PBEsol run on copper indium telluride (No. 122) finished: volume per atom = 29.4 Å³ per atom; vs experiment: volume 29.33 Å³/atom (diffraction)
LDA run on ordered Hf0.5Zr0.5O2 (No. 59), (100) face, thickness t = 3.5 Å finished: ionisation energy = 6.33 eV
HSE06@PBE run on BiSbSeTe2 (No. 160), sheet, 1 ML (remark: doubtful) finished: ionisation energy = 5.23 eV
MS2 run on bcc indium finished: D(E) averaged from about 0.2 eV below to about 0.2 eV above EF = 0.470 states/eV per atom, avg. Fermi velocity vF = 15.11 10⁵ m/s
vdW-DF2 run on C1b AuMnSn, neutral Au-site vacancy, supercell of 24 atoms (remark: doubtful) finished: total magnetic moment per cell = 32.15 μB
PBE run on titanium dioxide (No. 227), Ge incorporated on the Ti sublattice, sublattice concentration 1/8 finished: substitutional energy = 4.32 eV
LDA run on α-titanium (No. 194), (0001) face, thickness t = 13.9 Å finished: E_vac − EF = 4.57 eV; vs experiment: work function 4.45 eV (hcp, (0001) face)
revPBE run on ordered Zr0.5Ti0.5Se2 (No. 10), sheet, 1 ML (remark: doubtful) finished: D(E) averaged from about 0.2 eV below to about 0.2 eV above EF = 0.166 states/eV per atom
PET-OMat-S+D3(BJ) (machine-learned potential) run on ordered PtSe0.25S1.75 (No. 156) finished: stiffness matrix element C44 = 41.79 GPa, Poisson's ratio (Hill) = 0.205
PET-OMat-S (machine-learned potential) run on PtNiAl2 (No. 31) finished: modulus of rigidity (Hill average) = 49.02 GPa, Hill-averaged Young's modulus = 132.4 GPa
PBE run on C40 niobium disilicide finished: D(E) averaged from about 0.2 eV below to about 0.2 eV above EF = 0.381 states/eV per atom
HSE06@PBE run on InGaO3 (No. 148) finished: calculated minimum vertical band gap = 3.537 eV; vs experiment: InGaO3 (β-Ga2O3 type, C2/m): band gap 3.3 eV (approximate)
PBE+D4 run on 2H-silicon carbide (No. 186), (10-10) face, 10.7 Å film with H-terminated surfaces finished: calculated minimum vertical band gap = 3.040 eV; vs experiment: bulk SiC (3C, F-43m): smallest direct gap 6.0 eV (298 K)
PBE run on YNbO4 (P2/c) (remark: doubtful: it includes the strain energy of another functional's geometry) finished: heat of formation = -3.20 eV/atom
EAM (force field) run on NiAl7 (No. 187), (11-20) face, thickness t = 5.7 Å finished: surface energy per unit area = 1.14 J/m2
PBEsol run on SnGe7Si4 (P3m1), neutral Si-on-Ge antisite (site 4 of 7), 48-atom cell, from the pure elements finished: formation energy E_f = 0.02 eV